When ZrTe (space group P4/nmm) is calculated with r2SCAN+D4, the volume is 25.7 Å³ per atom. Experimentally, ZrTe (P-6m2) has a volume of 23.63 Å³/atom (diffraction).
When Ta2GaC MAX phase (space group P63/mmc) is calculated with DFT (r2SCAN), the volume is 14.2 Å³ per atom.
When Sr24Hf3TcO32 (space group Pm-3m) is calculated with DFT (r2SCAN), the volume is 17.2 Å³ per atom.
When Mn2Ti3O8 (space group C2/m) is calculated with r2SCAN+U+rVV10, the volume is 11.2 Å³ per atom.
We ran hybrid DFT (HSE06) on CuGeAsSe (space group R3m) and found that its volume is 21.9 Å³ per atom.
When Hf3InN (space group Cmcm) is calculated with r2SCAN+rVV10, the volume is 17.5 Å³ per atom.
When Y3Ge4 (space group Cmcm) is calculated with DFT (r2SCAN), the volume is 22.2 Å³ per atom.
When Sb2AsTe2 (space group C2/m) is calculated with r2SCAN+D4, the volume is 30.9 Å³ per atom.
We ran rev-vdW-DF2 on tetragonal LaBiOS2 and found that its volume is 22.8 Å³ per atom.
When RbMo3Te3 (space group P63/m) is calculated with r2SCAN+rVV10, the volume is 27.6 Å³ per atom.
We ran r2SCAN+rVV10 on SrIn2Te2Se2 (space group F222) and found that its volume is 32.4 Å³ per atom.
We ran DFT (r2SCAN) on caesium ruthenate (Cs2RuO4) (space group Pnma) and found that its volume is 22.6 Å³ per atom.
We ran DFT (r2SCAN) on Hf2ZrN4 (space group Fd-3m) and found that its volume is 13.3 Å³ per atom.
We ran DFT (r2SCAN) on double perovskite Sr2CeIrO6 and found that its volume is 14.1 Å³ per atom. As measured, it has a volume of 14.07 Å³/atom (diffraction).
We ran DFT (r2SCAN) on Nd3ZnN (space group Pm-3m) and found that its volume is 24.6 Å³ per atom.
When HfCu2 (space group I4/mmm) is calculated with DFT (r2SCAN), the volume is 14.9 Å³ per atom.